{"compound": "Cu", "space_group": "Fm-3m", "method": "LDA", "V/N [Å3/atom]": 10.9, "expt.": "volume = 11.81 Å³/atom (diffraction)"}
{"compound": "Ag2CoSn", "space_group": "Pm", "method": "GGA-PBE", "V/N [Å3/atom]": 17.4}
{"compound": "Pt (platinum)", "space_group": "Fm-3m", "method": "AM05", "V/N [Å3/atom]": 14.9, "expt.": "volume = 15.09 Å³/atom (diffraction)"}
{"compound": "GeCrTe3", "space_group": "R-3", "system": "(0001) plane strained biaxially by -2%", "method": "PBE+D3(BJ)", "V/N [Å3/atom]": 26.0, "expt.": "unstrained GeCrTe3 (R-3): volume = 27.36 Å³/atom (270 K, diffraction)"}
{"compound": "AlInNSb", "space_group": "R3m", "system": "-2.25% axial strain in the [1-100] direction", "method": "GGA-PBE", "V/N [Å3/atom]": 22.1}
{"compound": "CrN (chromium nitride)", "space_group": "I4/mmm", "system": "-1.6% axial strain in the [110] direction", "method": "GGA-PBE", "V/N [Å3/atom]": 8.8, "expt.": "unstrained CrN (Fm-3m): volume = 8.92 Å³/atom (diffraction)"}
{"compound": "ordered Ta0.5Nb0.5C", "space_group": "C2/m", "system": "R-3m ordering", "method": "GGA-PBEsol", "V/N [Å3/atom]": 11.0}
{"compound": "HgTe", "space_group": "F-43m", "method": "PET-MAD-S 1.6+D3(BJ) (machine-learned potential)", "V/N [Å3/atom]": 34.9, "expt.": "volume = 33.85 Å³/atom (diffraction)"}
{"compound": "GeSb2Se4", "space_group": "I-4m2", "method": "GGA-PBEsol", "V/N [Å3/atom]": 25.4}
{"compound": "AlBiPAs", "space_group": "Cc", "method": "GGA-PBEsol", "V/N [Å3/atom]": 24.2}
{"compound": "Sr2MnTeO6", "space_group": "C2/m", "method": "PET-OMat-S (machine-learned potential)", "V/N [Å3/atom]": 13.5}
{"compound": "SrFCl", "space_group": "P4/nmm", "method": "revPBE+D3(BJ)", "V/N [Å3/atom]": 20.2, "expt.": "volume = 19.74 Å³/atom (diffraction)"}
{"compound": "Ni2CoFeB4", "space_group": "Cm", "method": "MACE-MPA-0 (machine-learned potential)", "V/N [Å3/atom]": 7.9}
{"compound": "2H delafossite AlAuO2", "system": "(0001) plane strained biaxially by -0.5%", "method": "GGA-PBEsol", "V/N [Å3/atom]": 11.1}
{"compound": "Ru3LuB2", "space_group": "P6/mmm", "system": "(0001) plane strained biaxially by -3%", "method": "GGA-PBEsol", "V/N [Å3/atom]": 12.2, "expt.": "unstrained Ru3LuB2 (P6/mmm): volume = 12.88 Å³/atom (diffraction)"}
{"compound": "ordered In0.5Ga0.5Se", "space_group": "P4/mmm", "method": "MACE-MPA-0 (machine-learned potential)", "V/N [Å3/atom]": 24.1}
{"compound": "La2RuCuSb4", "space_group": "P-4m2", "system": "+0.5% biaxial strain in the (100) plane", "method": "MACE-MPA-0 (machine-learned potential)", "V/N [Å3/atom]": 25.5}
{"compound": "4H-SiC", "space_group": "P63mc", "system": "+0.8% biaxial strain in the (0001) plane", "method": "RPBE", "V/N [Å3/atom]": 10.8, "expt.": "unstrained SiC (R3m): volume = 10.33 Å³/atom (diffraction)"}
{"compound": "NiRu2", "space_group": "P4/nmm", "system": "(100) plane strained biaxially by +2%", "method": "r²SCAN", "V/N [Å3/atom]": 13.0}
{"compound": "WN", "space_group": "P63mc", "method": "GGA-PBE", "V/N [Å3/atom]": 10.3, "expt.": "WN (P-6m2): volume = 10.23 Å³/atom (diffraction)"}
{"compound": "Fe4NaAs12", "space_group": "Im-3", "method": "GGA-PBE", "V/N [Å3/atom]": 17.2}
{"compound": "NbTa4HfC6", "space_group": "P3m1", "system": "-1.2% axial strain in the [11-20] direction", "method": "GGA-PBEsol", "V/N [Å3/atom]": 11.1}
{"compound": "NbTi3O8", "space_group": "C2/m", "system": "+1.2% biaxial strain in the (001) plane", "method": "GGA-PBEsol", "V/N [Å3/atom]": 10.8}
{"compound": "Co5Cu3", "space_group": "P-6m2", "method": "EAM (force field)", "V/N [Å3/atom]": 11.4}
{"compound": "BaSnO2S", "space_group": "P4/mmm", "system": "at 3 GPa", "method": "SevenNet-l3i5 (machine-learned potential)", "V/N [Å3/atom]": 17.9}
{"compound": "Sn2NS", "space_group": "P4/mmm", "method": "PET-MAD-S 1.6 (machine-learned potential)", "V/N [Å3/atom]": 19.1}
{"compound": "ordered Si2.5Sn0.5C2", "space_group": "R3m", "system": "pressure: 15 GPa", "method": "MACE-MPA-0 (machine-learned potential)", "V/N [Å3/atom]": 11.7}
{"compound": "Cd3ZnS4", "space_group": "Cm", "system": "-1.2% uniaxial strain along [100]", "method": "MACE-MPA-0 (machine-learned potential)", "V/N [Å3/atom]": 24.6}
{"compound": "CuNb", "space_group": "P6_3/mmc", "method": "PET-OMat-S (machine-learned potential)", "V/N [Å3/atom]": 16.7}
{"compound": "Ni2NCl", "space_group": "P-4m2", "method": "PET-MAD-S 1.6 (machine-learned potential)", "V/N [Å3/atom]": 12.7}
{"compound": "Li2NbSbO6", "space_group": "R3", "system": "R3 order with 54% unlike pairs", "method": "SevenNet-0 (machine-learned potential)", "V/N [Å3/atom]": 12.3}
{"compound": "NbTa5IrPt", "space_group": "Pmm2", "system": "+1% biaxial strain in the (100) plane", "method": "GGA-PBE", "V/N [Å3/atom]": 17.6}